Simulation summary

With DFT-PBE, we obtain for GdN (Fm$\bar{3}$m) (external pressure of 4 GPa) a net magnetic moment of 3.50 μB/atom. As measured, GdN (Fm-3m) at ambient pressure has a saturation moment per atom of 3.3 μB (0 K).
With DFT-PBE, we obtain for CaCrO3 (Pm-3m) (at 2.5 GPa) a net magnetic moment of 0.40 μB/atom.
Calculations on Cd2MnTe3 (Cm) (+3% uniaxial strain along [010], other dimensions held) with DFT-PBEsol yield a net magnetic moment of 0.00 μB/atom.
With DFT-PBEsol, we obtain for CoCuAl (P3m1) (remark: doubtful) a net magnetic moment of 0.37 μB/atom.
Calculations on LuFeAl2O6 (P4/mmm) (at 2.5 GPa) with SCAN yield a net magnetic moment of 0.50 μB/atom.
With DFT-PBEsol, we obtain for Cu5NiO8 (R-3m) a net magnetic moment of 0.00 μB/atom.
With DFT-PBEsol, we obtain for MnFePt$_{2}$ (Pmmm) (uniaxial [010] strain of +1.6%) a net magnetic moment of 0.00 μB/atom.
With DFT-PBEsol, we obtain for Ni$_{2}$AuAg (C2/m) (FM) a net magnetic moment of 0.18 μB/atom.
Calculations on GdCo$_{4}$B$_{4}$ (P4$_{2}$/nmc) (uniaxial [110] strain of +2.4%) with DFT-PBE yield a net magnetic moment of 0.80 μB/atom.
With SCAN, we obtain for FeNiB (Ima2) (external pressure of 16 GPa) a net magnetic moment of 0.87 μB/atom.
With DFT-PBEsol, we obtain for Mn$_{3}$S$_{4}$ (Fd$\bar{3}$m) (remark: not the ground state) a net magnetic moment of 1.61 μB/atom.
With DFT-PBEsol, we obtain for YCo$_{5}$ (P6/mmm) ((0001) in-plane biaxial strain of +1.5%) a net magnetic moment of 1.20 μB/atom. As measured, unstrained YCo5 (P6/mmm) has a saturation moment per atom of 1.388 μB.
Calculations on ilmenite-type SnMnO$_{3}$ with r²SCAN+rVV10 yield a net magnetic moment of 0.00 μB/atom.
With DFT-PBEsol, we obtain for Eu$_{2}$STe (P4/mmm) (uniaxial [001] strain of -1%) a net magnetic moment of 3.50 μB/atom.
Calculations on hexagonal FeGe (P6/mmm) (+3.6% shear strain between [0001] and [1-100]) with DFT-r2SCAN yield a net magnetic moment of 1.00 μB/atom. In experiments on unstrained FeGe (cubic B20, P213), the saturation moment per atom is 0.5 μB.
With DFT-r2SCAN, we obtain for FeSbO$_{4}$ (Cmmm) (uniaxial [010] strain of +1.2%) a net magnetic moment of 0.00 μB/atom.
With DFT-PBEsol, we obtain for MnS2 (Pnnm) (-1.5% uniaxial strain along [100]) a net magnetic moment of 0.00 μB/atom.
With DFT (LDA), we obtain for cubic perovskite RbMnF$_{3}$ (Pm$\bar{3}$m) (uniaxial [110] strain of +2%) a net magnetic moment of 0.00 μB/atom.
With DFT-r2SCAN, we obtain for CoMg2 (P-3m1) a net magnetic moment of 0.46 μB/atom.
With DFT-PBEsol, we obtain for Fe3GaC (Pm-3m) a net magnetic moment of 0.61 μB/atom.
Calculations on TiWCo$_{4}$ (F$\bar{4}$3m) with DFT-PBEsol yield a net magnetic moment of 0.21 μB/atom.
Calculations on CrPCl (P-6m2) (at 2 GPa) with r²SCAN+rVV10 yield a net magnetic moment of 1.00 μB/atom.
With DFT-r2SCAN, we obtain for tetrataenite (NiFe) a net magnetic moment of 1.71 μB/atom. In the lab, NiFe (alloy, Fm-3m) shows a saturation moment per atom of 1.64 μB (magnetic induction).
Calculations on LaNi$_{4}$C (P6/mmm) with DFT-PBE yield a net magnetic moment of 0.00 μB/atom.